Computed values

r²SCAN predicts that Zr2SiAs3 in P-4m2 has a modulus of rigidity of 58 GPa and an elastic modulus (E) of 150 GPa.

r²SCAN predicts that a (01-13) slab of Zr6N in P-3m1 has a surface formation energy of 1.70 J m-2.

r2SCAN+rVV10 gives Ca6N2Te3 in R-3c a D_calc of 4.00 g/cm^3, an E_hull (compound itself excluded from the hull) of -76 meV/atom and a cohesive energy E_c of 4.34 eV per atom.

BEEF-vdW, on RPBE's structures gives a (11-20) slab of Ta2V3Ge in P63/mmc (slab: large) a CO adsorption energy (BEEF-vdW) of -2.62 eV.

r²SCAN gives TaNbO2N2 in C2/m a magnetic moment of 0.00 μB per atom.

the study of a defect in HSE06 (with r2SCAN's lattice and size correction) gives Ta substituting for Ti in Ba2Ti3O8 in C2/m a donor level below the CBM (HSE06) of 0.84 eV and a HSE06 depth of the defect's deepest level from the nearer band edge of 0.84 eV.

r²SCAN predicts that KAu3Ge in P4/nmm has a magnetic moment of 0.00 μB per atom.

r2SCAN+rVV10 gives tetragonal SrSnO3 in I4/mcm a cell volume per atom of 13.1 Å³ per atom. When SrSnO3 (Pnma) is measured, the volume is 13.07 Å³/atom (diffraction).

HSE06 with spin-orbit coupling where it matters, over all directions gives Ba6Ga2O8(O2) in I4/m (carriers: electrons) an average electron effective mass of 1.41 m0.

r2SCAN, against HSE06's band edges gives a P interstitial in Cd2GeSiP4 in I-4 a donor ionization energy ΔE_D from the conduction band edge of 1.01 eV, an E_A − E_V of 1.46 eV and a min(E_T − E_V, E_C − E_T) for the deepest defect level of 1.01 eV.

r²SCAN predicts that a (211) slab of full-Heusler Pd2MnSn has a surface formation energy of 1.25 J m-2.

a hydrogen-like model (on r2SCAN+rVV10's band mass) gives the Be interstitial in Hg2ZnSe3 in Cc (remark: a hydrogen-like estimate) a donor ionization energy ΔE_D from the conduction band edge of 0.00 eV and a min(E_T − E_V, E_C − E_T) for the deepest defect level of 0.01 eV.